First-principles data

crystal, symmetry, system, observed, functional, remark, result
trigonal TaWC2, P3m1, -2.4% uniaxial strain along [1-100], -, r2SCAN meta-GGA, -, "density of states within about 0.2 eV of the Fermi energy 0.574 states/eV per atom; ⟨vF⟩ 3.483 10⁵ m/s; uniaxial stress (+ tensile, − compressive) -2.175 GPa"
monoclinic Ta2Nb4Se15, Cm, -, -, HSE06@PBE, -, calculated minimum direct energy gap 1.008 eV
rhombohedral PbGeAs2, R3m, -, -, rev-vdW-DF2, -, density of states within about 0.2 eV of the Fermi energy 0.170 states/eV per atom; ⟨vF⟩ 3.418 10⁵ m/s
monoclinic Ti3Si3C5, Cm, -, -, DFT (PBE), -, density of states within about 0.4 eV of the Fermi energy 0.248 states/eV per atom
HfTe2, P-3m1, -, -, PBE+D3(BJ), without LO-TO splitting, highest-frequency Γ mode without LO–TO splitting 185 1/cm
trigonal InB2N3, P3m1, -, -, DFT-LDA, doubtful: it includes the strain energy of another functional's geometry, E_form -0.42 eV per atom
Fe3Co2Ni, P4/mmm, -2.4% biaxial strain in the (001) plane, -, DFT (PBEsol), doubtful, d_max from Co to its first coordination shell 2.867 Å
cubic LuHgSn, F-43m, on the lattice of LuAuSn, -, rSCAN, -, calculated band gap Eg 0.00 eV
hexagonal ordered InGa0.5Al0.5Se3, P-6m2, -, -, SevenNet-l3i5 (machine-learned potential), -, G_VRH 15.41 GPa; Hill-averaged Young's modulus 42.05 GPa; C11 77.43 GPa; C12 60.10 GPa; C13 33.69 GPa; C33 66.44 GPa
orthorhombic PtPdSi2, Pmn2_1, -, -, DFT (PBE), -, density of states within about 0.2 eV of the Fermi energy 0.242 states/eV per atom
perovskite KMgF3, Pm-3m, -, -, HSE06 hybrid DFT, -, calculated band gap Eg 9.57 eV
spinel Na2WO4, -, +2.4% biaxial strain in the (001) plane, -, DFT (PBE), -, calculated density 4.775 g/cm³; ⟨dNN⟩ 1.975 Å; smallest first-neighbour distance of sodium 2.392 Å; d_max from Na to its first coordination shell 2.508 Å; relative change in the (001) interplanar spacing -1.498 %
gamma-HMnO2, P2_1/c, +2.25% shear strain between [100] and [010], -, DFT (PBE), "doubtful: the k-points may have missed a band edge, or a crossing of bands", calculated minimum direct energy gap 1.101 eV
tetragonal Ir15Al4, P4/mmm, -, -, WC, -, density of states within about 0.4 eV of the Fermi energy 0.949 states/eV per atom
tetragonal Li2Be2CTe, P4mm, at 10 GPa, -, DFT (PBE), -, calculated band gap Eg 0.00 eV
tetragonal ordered In0.5Al0.5Sb, P-4m2, -, -, DFT-LDA, -, E_form -0.12 eV per atom
tetragonal Cs2PbSnCl6, P4/m, -3% uniaxial strain along [110], -, DFT (PBEsol), -, lattice parameter c 5.666 Å; calculated density 4.052 g/cm³; ⟨dNN⟩ 2.913 Å; smallest first-neighbour distance of chlorine 2.722 Å; d_max from Cl to its first coordination shell 2.845 Å; avg. transverse strain εT 0.572 %
rhombohedral ordered In0.5Ga1.5O3, R3, "-2.25% uniaxial strain along [0001], other dimensions held", -, DFT (PBEsol), -, "hole eff. mass (directional harmonic avg.) 1.583 m_e; energy difference ΔE with respect to the unstrained lattice 5.251 meV atom⁻¹; uniaxial stress (+ tensile, − compressive) -6.733 GPa"
tetragonal H2O, P4_2nm, -, -, PBE+D3(BJ), -, ΔE (vs. C2221 phase) 11.00 meV atom⁻¹
tetragonal SrCuSnO4, I4mm, -, -, WC, doubtful: it includes the strain energy of another functional's geometry, E_form -1.54 eV per atom
cubic BaTiO3, Pm-3m, -2% uniaxial strain along [001], "unstrained BaTiO3 (phase not stated): electron mass = 10 m_e (smallest effective mass, slightly oxygen-deficient)", GLLB-SC, -, electron effective mass m* 0.73 m_e
hexagonal CuH, P6_3mc, -, volume = 8.36 Å³/atom (diffraction), DFT (PBE), -, cell volume per atom 8.1 Å³ per atom
zinc-blende Sn0.5Ge0.5, -, -, -, AM05, doubtful, density of states within about 0.2 eV of the Fermi energy 0.034 states/eV per atom
SnGe2SiO8, C2/m, -, -, rigid-ion Morse (force field), -, cell volume per atom 9.7 Å³ per atom
orthorhombic TiTaW2Co12, Amm2, -1.5% biaxial strain in the (001) plane, -, DFT (PBEsol), -, length of lattice vector a 4.948 Å; b 6.994 Å; lattice parameter c 10.14 Å; calculated density 12.33 g/cm³; ⟨dNN⟩ 2.465 Å; smallest first-neighbour distance of titanium 2.472 Å
W2O3Se3, Cmm2, -, -, DFT (PBEsol), -, E_form -0.95 eV per atom
tetragonal TaGeSi, I4mm, +1% uniaxial strain along [110], -, PET-OMat-S (machine-learned potential), -, "energy difference ΔE with respect to the unstrained lattice 1.612 meV atom⁻¹; uniaxial stress (+ tensile, − compressive) 3.182 GPa"
monoclinic ordered LuInAl0.5Ga0.5N3, Pm, -, -, MACE-MPA-0+D3(BJ) (machine-learned potential), -, G_VRH 108.6 GPa; Hill-averaged Young's modulus 276.9 GPa; Poisson's ratio νH in the Hill approximation 0.275; polycrystalline longitudinal elastic wave velocity vl 6.151 km s⁻¹; polycrystalline transverse sound velocity 3.425 km s⁻¹; Debye temperature from elastic constants 505.0 K
trigonal MoAlGe, P3_212, +1.2% biaxial strain in the (0001) plane, -, CHGNet 0.3.0 (machine-learned potential), -, cell volume per atom 15.4 Å³ per atom
hexagonal Na6PBi, P-6m2, +0.75% biaxial strain in the (0001) plane, -, RPBE, -, cell volume per atom 29.4 Å³ per atom
TiN, Fm-3m, on the lattice of ZrN, -, DFT (PBE), without LO-TO splitting, highest-frequency Γ mode without LO–TO splitting 250 1/cm
tetragonal La2ScAlO6, P4/mmm, -, -, DFT (PBE), -, cell volume per atom 12.3 Å³ per atom